* iron(III) metaphosphate (FeP$_3$O$_9$) [P2$_1$2$_1$2$_1$]: r2SCAN+U mean atomic volume 11.7 Å^3/atom [expt.: FeP3O9 (Cc): volume 12.08 Å³/atom (diffraction)]
* Th2BeC2 [I4/mmm]: r²SCAN mean atomic volume 17.1 Å^3/atom
* Rb$_2$NaBAs$_2$ [C2/m]: r2SCAN+rVV10 mean atomic volume 30.8 Å^3/atom
* RuP3O9 [P21/c]: r²SCAN mean atomic volume 15.1 Å^3/atom
* TaO$_2$(OH) [P1]: r²SCAN mean atomic volume 11.1 Å^3/atom
* Ti4V9Al11 [Cmmm]: r²SCAN mean atomic volume 15.1 Å^3/atom
* HfRhCuSn [F$\bar{4}$3m]: r²SCAN mean atomic volume 16.5 Å^3/atom
* Y$_3$ZrCu$_4$ [P4/mmm]: r²SCAN mean atomic volume 19.9 Å^3/atom
* Ba$_5$InTe$_6$ [C2/m]: r2SCAN+rVV10 mean atomic volume 41.3 Å^3/atom
* Rb$_4$Ce$_3$PaS$_8$ [R$\bar{3}$m]: r2SCAN+rVV10 mean atomic volume 29.2 Å^3/atom
* Sc$_4$HfAu$_5$ [P4/mmm]: r²SCAN mean atomic volume 19.4 Å^3/atom
* Cs$_2$C$_3$HO$_3$N$_3$·2H$_2$O [Imm2]: r²SCAN mean atomic volume 13.5 Å^3/atom